{"formula": "PbHfSnO6", "sg": "P42nm", "case": "(110) surface", "xc": "HSE06, with the vacuum from r2SCAN+rVV10", "ionisation potential at the HSE06 level [eV]": 8.84, "EA (HSE06, most stable surface) [eV]": 5.70}
{"formula": "ScAg (B2) with Ag richness of 1", "xc": "VASP (PBEsol)", "{100} area fraction [%]": 10.6, "WF spread [meV]": 189, "avg. surface stress [N/m]": 1.17}
{"formula": "Si-doped BPO4 (ATS topology) with a charge-balancing proton", "xc": "r2SCAN-D4", "E_b(NH3) [kJ mol⁻¹]": 135, "E_b(H2O) [kJ mol⁻¹]": 64.9, "E_b(PH3) [kJ mol⁻¹]": 46.7}
{"formula": "delafossite CuAlO2", "sg": "R-3m", "case": "(01-12)-oriented surface", "xc": "the study of adsorption in HSE06+D4 (starting from r2SCAN's structures)", "CO adsorption energy (HSE06+D4) [eV]": -0.43}
{"formula": "F–Si(O)–S–Si–OH dimers at +1.5% strain", "xc": "Quantum ESPRESSO (PBE, equivalent core)", "Si 2p chemical shift for the right-hand atom [eV]": 1.31}
{"formula": "barium magnesium antimonide BaMg2Sb2", "sg": "P-3m1", "xc": "r2SCAN+rVV10", "magnetization M [μB per atom]": 0.00}
{"formula": "indium tin fluoride InSnF3", "sg": "P-1", "xc": "r2SCAN, averaged at 300 K", "average hole effective mass [mₑ]": 1.03}
{"formula": "AgCuZnCl4", "sg": "Cmcm", "xc": "r²SCAN", "theoretical E_gap [eV]": 1.56}
{"formula": "Ba2AlSbO6", "sg": "R-3m", "xc": "HSE06", "theoretical E_gap [eV]": 4.39}
{"formula": "Y2Cu5As5", "sg": "I4/mmm", "xc": "PBE", "magnetization M [μB per atom]": 0.00}
{"formula": "H|Ge1Si1|F at −2.5% strain with 6×10¹² holes per cm²", "xc": "r²SCAN", "Stark shift ΔE_g [meV]": 37}
{"formula": "radium strontium nickel silicide RaSrNi2Si2", "sg": "Pcca", "case": "(010)-oriented surface, without spin polarization", "xc": "r²SCAN", "surface formation energy [J m-2]": 0.43}
{"formula": "Ag2TaSbO6", "sg": "R-3", "xc": "r2SCAN+rVV10", "ρ_calc [g/cm3]": 8.62, "cohesive energy E_c [eV atom⁻¹]": 5.17}
{"formula": "lanthanum zirconium silicide LaZrSi", "sg": "P4/nmm", "xc": "r²SCAN", "volume [A^3/atom]": 25.3}
{"formula": "LaNiBi intermetallic", "sg": "P6_3/mmc", "xc": "PBE", "ρ_calc [g/cm3]": 8.90, "decomposition energy (negative if stable) [meV atom⁻¹]": 88, "cohesive energy E_c [eV atom⁻¹]": 4.46, "N(E_F) [per eV per atom]": 0.33}
{"formula": "Br adsorbed on the Si-terminated 3C-SiC(111) surface strained by −2%", "xc": "PBEsol", "remark": "counted from the hydrogen-terminated face", "surface stress increment [N/m]": -11.1}
{"formula": "cesium ruthenium rhodium arsenide CsRu3RhAs4", "sg": "Pma2", "xc": "r2SCAN+rVV10", "enthalpy of formation [eV atom⁻¹]": -0.35}
{"formula": "Y2GeBr2", "sg": "R-3m", "xc": "HSE06", "theoretical E_gap [eV]": 0.58}
{"formula": "o-Ni4B3", "observed": "volume 8.36 Å³/atom (diffraction)", "xc": "r²SCAN", "volume [A^3/atom]": 8.2}
{"formula": "Si with an initial As concentration of 4×10²⁰ cm⁻³ to a depth of 35 nm and a bulk B concentration of 1×10¹⁷ cm⁻³ after 0.3 s of diffusion at 1100 °C", "xc": "Our DFT code (PBEsol)", "junction movement during drive-in [nm]": 4.24, "sheet resistivity [Ω/sq]": 216, "slope of the dopant profile at the junction [nm/decade]": 0.410, "activated dopant concentration at the surface [10¹⁹ cm⁻³]": 14.3}
{"formula": "Al2O3: α-Al2O3 with 1 C, 2 O and 2 H added, and 1 Al removed, in charge state −1, structure 028b2c", "xc": "Our DFT code (PBEsol)", "ΔE vs. initial structure [eV]": -0.77}
{"formula": "La2GeCl2", "sg": "P-3m1", "xc": "r2SCAN+rVV10", "ρ_calc [g/cm3]": 4.86, "cohesive energy E_c [eV atom⁻¹]": 5.04}
{"formula": "LaIr3B2", "sg": "P6/mmm", "xc": "r²SCAN", "enthalpy of formation [eV atom⁻¹]": -0.71}
{"formula": "BaAl2 intermetallic", "sg": "Fd-3m", "case": "(110)-oriented surface", "xc": "r²SCAN", "surface formation energy [J m-2]": 0.61}